compound; symmetry; functional; volume [Å³/atom]; expt.
AgGa11Sn; C2/m; DFT (r2SCAN); 19; -
BaPbZn; P63/mmc; DFT (r2SCAN); 33; volume = 32.34 Å³/atom (diffraction)
O8P2RaV; C2/m; r²SCAN+U; 14; -
Y4SnBiSe2; P2/m; r²SCAN+rVV10; 27; -
AgRbS2SeZr; P21/m; r²SCAN+rVV10; 25; -
AlCr4Mn5; P4/mmm; DFT (r2SCAN); 14; -
C4H6Cl4Cu4N4; P21/c; r²SCAN+rVV10; 13; volume = 13.04 Å³/atom (296 K, diffraction)
Br4HgKNa; P21/m; r²SCAN+rVV10; 32; -
Cu2P2Ti; P-3m1; DFT (r2SCAN); 14; -
CoCrO6Y2; P21/c; r²SCAN+U; 11; -
Br6HgLi2Pd; P1; r²SCAN+rVV10; 26; -
Cu2S4ZnZr; I-42m; DFT (r2SCAN); 20; -